Computed values

Q: What does DFT (PBEsol) give for rhombohedral AsBPTl (space group R3m, No. 160)?
A: The lattice constant a is 3.746 Å, the c lattice constant is 19.47 Å, the ρ is 6.761 g/cm³ and the mean NN distance is 2.149 Å.

Q: What does DFT (PBE) give for rhombohedral Ge$_2$PbSn (space group R3m, No. 160) (-0.5% [0001] uniaxial strain)?
A: The lattice constant a is 4.471 Å, the c lattice constant is 21.77 Å, the ρ is 6.227 g/cm³, the mean NN distance is 2.710 Å, the shortest Pb–X distance (X in the first shell) is 2.750 Å and the maximum first-shell Pb–neighbour separation r$_{max}$ is 2.772 Å.

Q: What does DFT (PBE) give for monoclinic As$_2$In$_4$NP (space group Pm, No. 6) (-2.4% [010] uniaxial strain)?
A: The lattice constant a is 6.779 Å, the unit-cell edge length b is 4.017 Å, the c lattice constant is 7.242 Å, the ρ is 5.508 g/cm³, the mean NN distance is 2.409 Å and the shortest In–X distance (X in the first shell) is 2.210 Å.

Q: What does PBE+D3(BJ) give for WMoSe2Te2 (space group P-6m2) (+1.2% biaxial strain in the (0001) plane)?
A: The lattice constant a is 3.416 Å, the c lattice constant is 13.19 Å, the ρ is 8.636 g/cm³, the mean NN distance is 2.631 Å, the shortest Se–X distance (X in the first shell) is 2.563 Å and the maximum first-shell Se–neighbour separation r$_{max}$ is 2.563 Å.

Q: What does DFT (PBEsol) give for orthorhombic Al$_3$BSb$_4$ (space group Pmm2, No. 25)?
A: The lattice constant a is 3.953 Å, the unit-cell edge length b is 5.358 Å, the c lattice constant is 9.589 Å, the ρ is 4.733 g/cm³, the mean NN distance is 2.537 Å and the shortest Sb–X distance (X in the first shell) is 2.248 Å.

Q: What does DFT (PBE) give for Y4FePb12 (space group Im-3m)?
A: The lattice constant a is 9.928 Å.

Q: What does DFT (PBEsol) give for anatase O$_2$Ti (+1% (110) biaxial strain)?
A: The lattice constant a is 3.772 Å, the c lattice constant is 9.659 Å, the ρ is 3.861 g/cm³, the mean NN distance is 1.933 Å, the shortest O–X distance (X in the first shell) is 1.933 Å and the maximum first-shell O–neighbour separation r$_{max}$ is 1.992 Å.
In experiments on unstrained O2Ti (anatase, I41/amd), a = 3.78, c = 9.52 Å and the density is 3.9 g/cm³.

Task: estimate the PBE+D3(BJ) result for monoclinic As$_3$I$_3$Sb$_4$ (space group C2/m, No. 12).
Answer: lattice constant a 21.27 Å, unit-cell edge length b 4.023 Å, c lattice constant 6.932 Å, ρ 6.124 g/cm³, mean NN distance 2.803 Å and cell angle beta (conventional cell) 92.57 °

Q: What does DFT (PBEsol) give for monoclinic NbO$_5$Ta (space group Pm, No. 6) (+2% [001] uniaxial strain)?
A: The lattice constant a is 3.830 Å, the unit-cell edge length b is 3.850 Å, the c lattice constant is 6.912 Å, the ρ is 6.086 g/cm³, the mean NN distance is 1.919 Å and the shortest O–X distance (X in the first shell) is 1.873 Å.

Q: What does DFT (PBEsol) give for Ti5Ge3 (space group P63/mcm)?
A: The lattice constant a is 7.496 Å, the c lattice constant is 5.149 Å, the ρ is 6.061 g/cm³, the mean NN distance is 2.568 Å, the shortest Ge–X distance (X in the first shell) is 2.565 Å and the maximum first-shell Ge–neighbour separation r$_{max}$ is 3.058 Å.
As measured, it has a = 7.563, c = 5.228 Å (D8_8).

Q: What does DFT (PBEsol) give for monoclinic Hf$_2$N$_4$TiZr (space group Cm, No. 8) (+3% (010) biaxial strain)?
A: The lattice constant a is 10.72 Å, the unit-cell edge length b is 3.086 Å, the c lattice constant is 5.626 Å, the ρ is 10.01 g/cm³, the mean NN distance is 2.215 Å and the shortest Hf–X distance (X in the first shell) is 2.206 Å.

Q: What does DFT (PBEsol) give for orthorhombic O$_8$PbSi$_2$W (space group Imm2, No. 44) (under 5 GPa)?
A: The lattice constant a is 6.197 Å, the unit-cell edge length b is 6.433 Å, the c lattice constant is 6.104 Å, the ρ is 7.851 g/cm³, the mean NN distance is 1.815 Å and the average distance from the W site to its 6 nearest neighbors is 1.980 Å.

Q: What does rev-vdW-DF2 give for GeSb2Te4 (space group R3m)?
A: The lattice constant a is 4.282 Å, the c lattice constant is 41.26 Å, the ρ is 6.285 g/cm³, the mean NN distance is 2.992 Å, the shortest Sb–X distance (X in the first shell) is 3.012 Å and the maximum first-shell Sb–neighbour separation r$_{max}$ is 3.208 Å.
As measured, GeSb2Te4 (stable, layered, R-3m) has a density of 6.467 g/cm³ (calculated from lattice parameters).

Q: What does DFT (PBE) give for tetragonal NbO$_4$Y (space group P$\bar{4}$m2, No. 115) (under 12 GPa)?
A: The lattice constant a is 3.535 Å, the c lattice constant is 5.275 Å, the ρ is 6.191 g/cm³, the mean NN distance is 2.089 Å, the shortest O–X distance (X in the first shell) is 2.018 Å and the maximum first-shell O–neighbour separation r$_{max}$ is 2.536 Å.
In the lab, NbO4Y (β-fergusonite, C2/c) at ambient pressure shows a density of 5.57 g/cm³ (calculated from cell).

Task: estimate the r2SCAN meta-GGA result for B2 IrAl (space group Pm-3m) (at 7.5 GPa).
Answer: lattice constant a 2.966 Å, ρ 13.95 g/cm³, mean NN distance 2.569 Å, shortest Al–X distance (X in the first shell) 2.569 Å, maximum first-shell Al–neighbour separation r$_{max}$ 2.569 Å and ΔV/V$_0$ -2.740 %
In the lab, IrAl (Pm-3m) at ambient pressure shows a = 2.983 Å (powder). In the lab, IrAl (Pm-3m) at ambient pressure shows a density of 13.709 g/cm³ (X-ray).

Q: What does rev-vdW-DF2 give for Si8C7Ge (space group P3m1) (at 1 GPa)?
A: The lattice constant a is 3.061 Å, the c lattice constant is 23.31 Å, the ρ is 3.348 g/cm³, the mean NN distance is 1.919 Å, the shortest Ge–X distance (X in the first shell) is 2.497 Å and the maximum first-shell Ge–neighbour separation r$_{max}$ is 2.497 Å.

Task: estimate the DFT (PBE) result for orthorhombic Cd$_2$MgS$_2$Se$_2$Zn (space group Fmm2, No. 42) (-2.4% [010] uniaxial strain).
Answer: lattice constant a 8.293 Å, unit-cell edge length b 8.161 Å, c lattice constant 11.97 Å, ρ 4.401 g/cm³, mean NN distance 2.468 Å and shortest Se–X distance (X in the first shell) 2.475 Å

Q: What does DFT (PBEsol) give for rhombohedral InN$_7$Sc$_6$ (space group R$\bar{3}$m, No. 166) (under 2 GPa)?
A: The lattice constant a is 3.178 Å, the c lattice constant is 54.17 Å, the ρ is 5.073 g/cm³, the mean NN distance is 2.235 Å, the shortest Sc–X distance (X in the first shell) is 2.213 Å and the maximum first-shell Sc–neighbour separation r$_{max}$ is 2.242 Å.

Task: estimate the rev-vdW-DF2 result for Si3C2Ge (space group P3m1).
Answer: lattice constant a 3.033 Å, c lattice constant 20.98 Å, ρ 3.595 g/cm³ and mean NN distance 1.982 Å

Q: What does DFT (PBEsol) give for hexagonal GaO$_3$Sc (space group P6$_3$/mmc, No. 194) (-2% [0001] uniaxial strain)?
A: The lattice constant a is 3.311 Å, the c lattice constant is 11.50 Å, the ρ is 4.949 g/cm³, the mean NN distance is 1.961 Å, the shortest Sc–X distance (X in the first shell) is 2.135 Å and the maximum first-shell Sc–neighbour separation r$_{max}$ is 2.135 Å.

Q: What does DFT (PBEsol) give for tetragonal SeTe$_3$Zn$_4$ (space group P$\bar{4}$m2, No. 115)?
A: The lattice constant a is 4.226 Å, the c lattice constant is 11.87 Å, the ρ is 5.665 g/cm³ and the mean NN distance is 2.568 Å.

Q: What does r2SCAN meta-GGA give for orthorhombic AsNbPTa (space group Imm2, No. 44) (+0.75% (001) biaxial strain)?
A: The lattice constant a is 3.402 Å, the unit-cell edge length b is 3.428 Å, the c lattice constant is 11.53 Å, the ρ is 9.384 g/cm³, the mean NN distance is 2.563 Å and the shortest Nb–X distance (X in the first shell) is 2.578 Å.

Task: estimate the PBE+D3(BJ) result for hexagonal NbS$_3$TeW (space group P$\bar{6}$m2, No. 187) (-1.6% [11$\bar{2}$0] uniaxial strain).
Answer: lattice constant a 3.247 Å, c lattice constant 25.42 Å, ρ 7.239 g/cm³, mean NN distance 2.521 Å, shortest Nb–X distance (X in the first shell) 2.446 Å and maximum first-shell Nb–neighbour separation r$_{max}$ 2.808 Å

Q: What does r2SCAN meta-GGA give for tetragonal Li$_2$MgO$_4$Zr (space group I$\bar{4}$m2, No. 119)?
A: The lattice constant a is 4.209 Å, the c lattice constant is 8.955 Å, the ρ is 4.050 g/cm³, the mean NN distance is 2.095 Å, the shortest Li–X distance (X in the first shell) is 2.108 Å and the maximum first-shell Li–neighbour separation r$_{max}$ is 2.362 Å.